DFT results

## Co₂BiKO₆ (space group #149)
r2SCAN, with faces that PET-OMat relaxed and DFT didn't results
E_f of a 5 nm particle (ML-relaxed slabs, no DFT relaxation): -1.252 eV atom⁻¹

## magnesium aluminate spinel
r2SCAN meta-GGA results
shear modulus G: 107 GPa
modulus of elasticity in tension: 272 GPa
experiment: shear modulus = 104 GPa (spinel, ceramic, hot-pressed, theoretically dense), Young's modulus = 271 GPa (cubic, 293 K, polycrystal average from single-crystal data)

## antiperovskite InLa₃O (space group #221), (110)-oriented surface
r2SCAN+rVV10 results
surface energy γ: 1.29 J m-2

## −1% strained Au₃Pd/Pd(111) surface at 2 Pa and 300 °C
Our DFT code (PBE) results
lowest energy of exchange with the subsurface layer: 0.23 eV
activation barrier for the O + H reaction: 0.79 eV
cleaning time (log10 of the value in seconds): -1.51

## Hf₁₁GaN₁₂ (space group #187)
r2SCAN meta-GGA results
theoretical density: 12.69 g/cm³
energy relative to competing phases: 59 meV atom⁻¹
cohesive energy (E_coh): 7.20 eV atom⁻¹
DOS(E_F): 0.13 per eV per atom

## aluminum-doped 4H-SiC with a doping concentration of 10^20.7 cm⁻³, grown at 1750 °C, an anion share of 0.8 and a hydrogen pressure of 10^0 bar
Our DFT code (r2SCAN) results
remark: hydrogen from H2 or its compound with the anion, whichever gives it the lower chemical potential
log10 p (cm^-3): 20.70
acceptor level above the valence band maximum: 0.160 eV
solid solubility as log10(atoms/cm³): 20.20
solute supersaturation Δμ: 0.444 eV

## EuAg5Cd (space group I-4m2), (110) surface
RPBE results
ΔE_H (RPBE): 0.03 eV

## SnO doped to 10^17.5 cm⁻³ with lithium and grown at 400 °C with the anion chemical potential a fraction 1 of the way from the anion-poor to the anion-rich limit
VASP (PBEsol) results
remark: an upper limit
log₁₀ of the charge carried by compensating defects in e per cm³: 12

## Ga₂Pt₃Ge₅ (space group #139)
r2SCAN meta-GGA results
calculated band-gap energy: 0.00 eV

## PbS2O6F2 (space group P-3)
optB86b-vdW results
net spin moment: 0.00 Bohr magnetons per atom

## K3IrCl6 (space group P-31c)
r2SCAN meta-GGA results
calculated band-gap energy: 2.60 eV

## SiO2: α-quartz with 1 N added and 2 O removed, in charge state +1, structure a248b9
Our DFT code (PBEsol) results
energy relative to the starting structure: 0.68 eV

## LiSc4Ru3 (space group P4/mmm)
r2SCAN meta-GGA results
net spin moment: 0.00 Bohr magnetons per atom

## PbGeO₃ (lead metagermanate) (space group #148)
HSE06+D3 results
calculated band-gap energy: 3.79 eV
experiment: PbGeO3 (phase not stated): optical gap = 3.94 eV (powder, nanostructure, flower-like microstructures of nanorods 100-300 nm wide, optical absorption edge)

## scheelite samarium vanadate
r2SCAN meta-GGA results
compression modulus: 152 GPa
experiment: bulk modulus = 133 GPa (powder, high-pressure XRD in methanol-ethanol-water)

## Ba-O defect in Al₉Ga₂₇N₃₆
HSE06 multiphonon capture (equal parabolas, linear coupling) plus radiative capture results
log₁₀ C_p: -8.93 cm³/s